Computed values

## GdAsO4 (gadolinium arsenate) in Cmcm, #63
GGA-PBE results
calculated min. direct gap: 3.01 eV

## NaCoGeO4 in P2/m, no spin
r²SCAN results
average volume per atom: 10.9 A^3/atom

## FeGeF8 in Pmn2_1, #31
r2SCAN+U+rVV10 results
magnetization M: 0.00 μB per atom

## NbO2 (niobium dioxide) in I4_1/amd, #141
r²SCAN results
average volume per atom: 11.8 A^3/atom
experimental value: NbO2 (I41/a): volume = 11.72 Å³/atom (diffraction)

## K3OCl in Pnma, #62
GGA-PBE results
magnetization M: 0.00 μB per atom

## Ta5W2Os2 in C2/m, #12
GGA-PBE results
magnetization M: 0.00 μB per atom

## ZrMn6Pb2Sn2P2 in P6/mmm, #191
r²SCAN results
magnetization M: 0.00 μB per atom

## TaOF3 in I-4
r2SCAN+rVV10 results
magnetization M: 0.00 μB per atom

## BaCa3 in P4/mmm
r²SCAN results
average volume per atom: 48.5 A^3/atom

## Cs5AuSn4 in Cm, #8
r²SCAN results
magnetization M: 0.00 μB per atom

## Tl4V2O7 in P-3m1
HSE06 results
calculated min. direct gap: 3.17 eV

## Nb2S2F in I4/mmm, #139
GGA-PBE results
magnetization M: 0.00 μB per atom

## K3InBr3Cl in Pm-3m
HSE06 results
calculated Eg: 2.53 eV

## NbTe2 (niobium ditelluride) in R-3m, #166
r2SCAN+rVV10 results
maximum local moment m_max: 0.21 μB
saturation magnetization: 0.01 T
Fermi-level spin polarization magnitude: 1 %
energy by which FM order is favored over the best competing order: 1 meV per magnetic atom

## CsTiF5 in C2/m
r²SCAN results
calculated Eg: 4.77 eV

## BaSrPtH6 in Pcca, #54
r²SCAN results
r2SCAN high-frequency relative permittivity: 6.77

## K2ScCrO4 in P2/m, #10
r2SCAN+U results
average volume per atom: 12.8 A^3/atom

## ErCl3 (erbium chloride) in C2/m, #12
HSE06 results
remark: 4f levels left out
calculated Eg: 6.33 eV

## Pt2HgPo3 in P-3m1
r2SCAN+rVV10 results
average volume per atom: 26.5 A^3/atom

## Pb3ZrS2 in P-3m1, #164
r²SCAN results
average volume per atom: 26.9 A^3/atom

## YB12 (yttrium dodecaboride) in Fm-3m, #225
PBEsol, quasi-harmonic to first order results
PBEsol coefficient of linear thermal expansion (CLTE) at room temperature, averaged over the three axes: 3.8 10⁻⁶/K
average αL (PBEsol, 300–1000 K): 6.3 10⁻⁶/K
GGA-PBEsol mean Grüneisen coefficient at room temperature: 0.92
(∂P/∂T)_V at room temperature from PBEsol: 2.46 MPa/K
experimental value: linear thermal expansion coefficient = 6.6 10⁻⁶/K

## Mn2BC in Cmcm, #63
r²SCAN results
maximum local moment m_max: 2.52 μB
saturation magnetization: 0.00 T
Fermi-level spin polarization magnitude: 0.0 %
energy by which FM order is favored over the best competing order: -17 meV per magnetic atom

## Tm2Te4O11 in C2/c
r2SCAN+rVV10 results
average volume per atom: 13.8 A^3/atom
experimental value: volume = 14.14 Å³/atom (diffraction)

## ErRhTe in F-43m
GGA-PBE results
remark: 4f levels left out
calculated Eg: 0.00 eV

## YCo4B4 in P4_2/nmc, #137, spin-unpolarized
r²SCAN results
formation energy: -0.41 eV/atom

## CaPt2B2 in Fddd, #70
GGA-PBE results
magnetization M: 0.00 μB per atom

## NaCa2Al3Si3 in P-62m
r²SCAN results
magnetization M: 0.00 μB per atom

## RuOs9 in R3m, #160
r²SCAN results
shear modulus: 262 GPa
Young modulus: 651 GPa

## KV4O10 in C2/m, #12
r2SCAN+U results
remark: the magnetic order is undecided
magnetization M: 0.07 μB per atom

## Zr6CuPb in Fm-3m, #225
r²SCAN results
formation energy: -0.11 eV/atom

## Cs2Np2O7 in C2/m, #12
r²SCAN results
calculated min. direct gap: 1.19 eV

## CoO2 (cobalt dioxide) in Pnma, #62, double counting: following, kelvin: 600
PBEsol+DMFT at 600 K, paramagnetic results
PM-state E_gap (DMFT): 0.0 eV
DFT+DMFT mass enhancement factor: 1.6
DMFT Sommerfeld coefficient per mole of formula units: 10.4 mJ/(mol K²)
largest screened local moment along one axis from paramagnetic DMFT: 0.4 μB
maximum instantaneous local moment along a single axis (DMFT): 1.52 μB